CdHg4Se3Te2 [#44] | HSE06 | average volume per atom 31.7 Å^3/atom
calcium fluoride (CaF2) [#225], +1% [110] uniaxial strain | PBEsol | average volume per atom 13.3 Å^3/atom [expt.: unstrained CaF2 (Fm-3m): volume = 13.59 Å³/atom (diffraction)]